First-principles data

According to r2SCAN+rVV10, PtRbCsC2 in P3m1, no. 156 has a density of 5.34 g/cm³, an energy above competing phases of 7 meV/atom and a cohesive energy of 4.76 eV/atom. According to HSE06, Li6NBr2F in Fm-3m, no. 225 has a theoretical band gap of 3.2 eV. At the PBE against the same mixture level, NaCaScF6 in P3 (compare: mixture) shows an energy in PBE above the mixture of its competing phases of 74 meV per atom. According to an independent-particle absorption spectrum (r2SCAN+rVV10, shifted to HSE06's gap), Cs2Ge2Se5 in C2/c, no. 15 has a birefringence at 589 nm of 0.046, a refractive index at 589 nm of 2.36 and a theoretical height of the onset of absorption above the band gap of 0.19 eV. At the PBEsol, quasi-harmonic to first order level, Rh6MgY4Ge6 in Im-3m, no. 229 shows a mean linear thermal expansion at 300 K by PBEsol of 10.3 10⁻⁶/K, a mean linear thermal expansion from 300 to 1000 K by PBEsol of 10.8 10⁻⁶/K, a mean Grüneisen parameter at 300 K by PBEsol of 1.67 and a thermal pressure coefficient at 300 K by PBEsol of 3.73 MPa/K. At the r2SCAN level, Pb2ReZr6 in P-62m, no. 189 shows an energy of formation of -0.3 eV/atom. According to r2SCAN, Pd3K2Se4 in Fddd, no. 70 has a density of 5.09 g/cm³, an energy above competing phases of -46 meV/atom and a cohesive energy of 3.49 eV/atom. According to evGW0, CuSi2P3 in Cc, no. 9 has a theoretical band gap of 0.9 eV. At the r2SCAN level, Sc4S5 in I4/m shows a density of 3.24 g/cm³, an energy above competing phases of 11 meV/atom, a cohesive energy of 5.63 eV/atom and a states at Fermi level of 0.38 per eV per atom. According to r2SCAN+D4, 2H-MoSe2 has a volume of 21 Å³/atom. According to r2SCAN+D4, MoONCl in P21/m, no. 11 has an energy of formation of -1.1 eV/atom. According to r2SCAN, NaNO in P-1, no. 2 has a static permittivity of 6. According to rev-vdW-DF2, SrBi2O6 in P-31m has a volume of 16 Å³/atom. When SrBi2O6 (P-31m) is measured, the volume is 15.77 Å³/atom (diffraction). At the r2SCAN+rVV10 level, PbIn4AgNa in P4/nmm, no. 129 shows an energy of formation of -0.1 eV/atom. At the r2SCAN+rVV10 level, NbTiBa2S6 in P-3m1, no. 164 shows an energy of formation of -1.9 eV/atom. According to r2SCAN+rVV10, TcNbO6 in R3, no. 146 has a net moment of 0.0 μB/atom. At the r2SCAN+rVV10 with independent particles and r2SCAN+rVV10's gap level, CdYCsSe3 in Cmcm, no. 63 (gap: own, wavelength: 589, thickness: 500) shows an electronic permittivity by independent particles of 5.66. According to r2SCAN+rVV10, NiCs2O2 in I4/mmm, no. 139 has a volume of 25 Å³/atom. According to PBEsol, Pt2Sr2Li in Immm, no. 71 has a phonon-limited resistivity at 300 K of 11 μΩ cm. According to PBEsol with the coupling to phonons, Al2PtMg in Cmcm, no. 63 has a Sommerfeld coefficient γ of 4.39 mJ/(mol K²). According to r2SCAN, PrH3 in I4/mmm (remark: 4f levels left out) has a theoretical least direct gap of 0.35 eV. According to r2SCAN, Heusler ScPd2Al in Fm-3m has an energy of formation of -1.0 eV/atom. According to PBEsol, In2Ag3Li3 in R3m, no. 160 has a ratio of the highest to the lowest resistivity by direction of 1.19, a phonon-limited resistivity at 300 K along the best direction of 9.29 μΩ cm, a resistivity at 300 K of a square wire 8 nm wide of 20.8 μΩ cm, a Drude lifetime of the electrons at 300 K of 9.7 fs, a plasma energy in PBEsol of 7.15 eV and a phonon-limited resistivity at 77 K by Ziman's formula of 1.96 μΩ cm. According to r2SCAN+rVV10, Na2CN2 in C2/m, no. 12 has a net moment of 0.0 μB/atom. At the r2SCAN level, RhSr2H2 in I4/mmm, no. 139 shows a phonon-limited resistivity at 300 K along the best direction in r2SCAN of 35.11 μΩ cm, a ratio of the highest to the lowest resistivity by direction in r2SCAN of 1.3, a phonon-limited resistivity at 77 K by Ziman's formula in r2SCAN of 7.32 μΩ cm, a rise of the phonon-limited resistivity with temperature at 300 K in r2SCAN of 0.403 % per K, a Drude lifetime of the electrons at 300 K in r2SCAN of 13.1 fs and a plasma energy in r2SCAN of 3.01 eV. At the HSE06 level, ThCeN2Te in P4/nmm, no. 129 shows a theoretical band gap of 1.4 eV. At the r2SCAN level, AcAgBi2 in P4/nmm shows a density of 10.21 g/cm³, an energy above competing phases of -17 meV/atom, a cohesive energy of 3.41 eV/atom and a states at Fermi level of 0.28 per eV per atom. According to r2SCAN, CdGeP2 in Pna21, no. 33 has a volume of 22 Å³/atom. When CdGeP2 (I-42d) is measured, the volume is 22.15 Å³/atom (diffraction). According to r2SCAN+rVV10 with independent particles and HSE06's gap, at long wavelengths, La4Ge3S12 in R3c, no. 161 has a long-wave birefringence by independent particles of 0.004 and a long-wave refractive index by independent particles of 2.53. According to r2SCAN+rVV10, averaged at 300 K, alpha-Hg3S2Cl2 in I213 has a mean hole mass of 2.38 mₑ. At the PBEsol level, PdPtSn2 in P-3m1 shows a phonon-limited resistivity at 300 K along the best direction of 6.83 μΩ cm, a ratio of the highest to the lowest resistivity by direction of 2.64, a phonon-limited resistivity at 77 K by Ziman's formula of 1.77 μΩ cm, a rise of the phonon-limited resistivity with temperature at 300 K of 0.35 % per K, a Drude lifetime of the electrons at 300 K of 11.1 fs and a plasma energy in PBEsol of 7.14 eV. According to r2SCAN, Nb2NaKO6 in Cm, no. 8 has an energy above competing phases of 12 meV/atom.